Calculated properties

DFT (PBEsol) run on tetragonal BaLaMn2S5 (barium lanthanum manganese sulfide) (P4/mmm, No. 123), (001) in-plane biaxial strain of +1.5%, no out-of-plane cell relaxation (remark: doubtful) finished: elastic strain energy = 4.738 meV per atom
HSEsol run on hexagonal ordered Mo0.5W0.5C (P-6m2, No. 187) finished: density of electronic states g(E) within roughly 0.2 eV on either side of the Fermi level = 0.126 states/eV per atom, shear modulus (VRH average) = 301.9 GPa, Young's modulus (Voigt–Reuss–Hill average) = 731.7 GPa, elastic modulus C11 = 749.9 GPa, elastic modulus C12 = 266.1 GPa, elastic modulus C13 = 190.1 GPa
r²SCAN+D3(BJ)-ATM run on Sc3In2Al2N7 (R3m) finished: electron effective mass m* = 0.50 m0
PET-OMAD-S+D3(BJ) (machine-learned potential) run on orthorhombic C2H4S2 (Pna21, No. 33), applied [010]–[100] shear of +1.5% (remark: doubtful: it relaxed to a cell whose proportions differ from the given one's by over 8%) finished: elastic strain energy = 0.200 meV per atom, τ = 0.029 GPa
r²SCAN+D3(BJ) run on tetragonal Ti2SiPTe2 (P-4m2, No. 115) finished: bulk modulus B0 = 57 GPa
DFT (PBEsol) run on tetragonal Mg-Zn-Ga compound Mg4ZnGa (P4/mmm, No. 123), +1.5% axial strain in the [100] direction finished: computed bandgap = 0.00 eV
hybrid DFT (HSE06) run on hexagonal Ba-Co-Au-Zn compound Ba4Co2AuZn (P-6m2, No. 187), cell parameters taken from Ba4Rh2AuZn finished: computed bandgap = 0.00 eV
PET-MAD-S 1.6 (machine-learned potential) run on Ruddlesden–Popper Li2SrNb2O7 (I4/mmm, No. 139) finished: volume per atom = 11.7 A^3/atom [experimental value: volume = 11.76 Å³/atom (diffraction)]